Task: estimate the DFT (r2SCAN) result for CoNi (Pm3̄m) (remark: without LO-TO splitting).
Answer: maximum zone-center phonon frequency (no LO-TO splitting) 253 cm^-1

Q: What does hybrid DFT (HSE06) give for VPt₂Ag (P4/mmm) (remark: without LO-TO splitting)?
A: The maximum zone-center phonon frequency (no LO-TO splitting) is 297 cm^-1.

Task: estimate the MACE-MPA-0 (machine-learned potential) result for NbV₂Pd₃ (P4/mmm) (remark: without LO-TO splitting).
Answer: maximum zone-center phonon frequency (no LO-TO splitting) 233 cm^-1

Q: What does hybrid DFT (HSE06) give for orthorhombic SrCuO₂ (at 5 gigapascals) (remark: without LO-TO splitting)?
A: The maximum zone-center phonon frequency (no LO-TO splitting) is 600 cm^-1.
In the lab, SrCuO2 (Cmcm) at ambient pressure shows a highest zone-centre phonon of 580 cm⁻¹ (single crystal, polarized far-infrared reflectivity fit).

Q: What does MACE-MPA-0 (machine-learned potential) give for CaBi₂HfO₆ (R3) (ε_biax = -3.6% in the (0001) plane, all other strains zero) (remark: without LO-TO splitting)?
A: The maximum zone-center phonon frequency (no LO-TO splitting) is 677 cm^-1.

Task: estimate the r²SCAN+D3(BJ) result for 1T-HfSe2 (P-3m1) (remark: without LO-TO splitting).
Answer: maximum zone-center phonon frequency (no LO-TO splitting) 223 cm^-1

Q: What does DFT (r2SCAN) give for coesite (SiO₂) (remark: without LO-TO splitting)?
A: The maximum zone-center phonon frequency (no LO-TO splitting) is 1226 cm^-1.
When SiO2 (rutile (stishovite), P42/mnm) is measured, the highest zone-centre phonon is 967 cm⁻¹ (Raman scattering).

Task: estimate the DFT (r2SCAN) result for In4Al2NSbAs4 (Pm) (+1.5% uniaxial strain along [100], other dimensions held) (remark: without LO-TO splitting).
Answer: maximum zone-center phonon frequency (no LO-TO splitting) 485 cm^-1

Task: estimate the DFT (r2SCAN) result for RaSnF6 (R-3) (at 6 GPa) (remark: without LO-TO splitting).
Answer: maximum zone-center phonon frequency (no LO-TO splitting) 590 cm^-1

Task: estimate the r²SCAN+D3(BJ)-ATM result for Li2TiN2 (P-3m1) (remark: without LO-TO splitting).
Answer: maximum zone-center phonon frequency (no LO-TO splitting) 704 cm^-1

Task: estimate the hybrid DFT (HSE06) result for Ba2RuInO6 (Fm-3m) (remark: not the ground state; without LO-TO splitting).
Answer: maximum zone-center phonon frequency (no LO-TO splitting) 785 cm^-1

Q: What does hybrid DFT (HSE06) give for BiAlPAs (P4̄m2) (at the lattice parameters of TlAlPAs) (remark: without LO-TO splitting)?
A: The maximum zone-center phonon frequency (no LO-TO splitting) is 445 cm^-1.

Q: What does hybrid DFT (HSE06) give for BaMgCuAs2 (I-4m2) (remark: doubtful: it relaxed to a cell whose proportions differ from the given one's by over 8%; without LO-TO splitting)?
A: The maximum zone-center phonon frequency (no LO-TO splitting) is 291 cm^-1.

Q: What does DFT (r2SCAN) give for ordered Sr₀.₅Ca₁.₅SnO₄ (Pm) (remark: without LO-TO splitting)?
A: The maximum zone-center phonon frequency (no LO-TO splitting) is 617 cm^-1.

Task: estimate the hybrid DFT (HSE06) result for WMn₂Ga (Fm3̄m) (remark: without LO-TO splitting).
Answer: maximum zone-center phonon frequency (no LO-TO splitting) 219 cm^-1

Q: What does DFT (PBEsol) give for SrAgBi (P63/mmc) (remark: without LO-TO splitting)?
A: The maximum zone-center phonon frequency (no LO-TO splitting) is 139 cm^-1.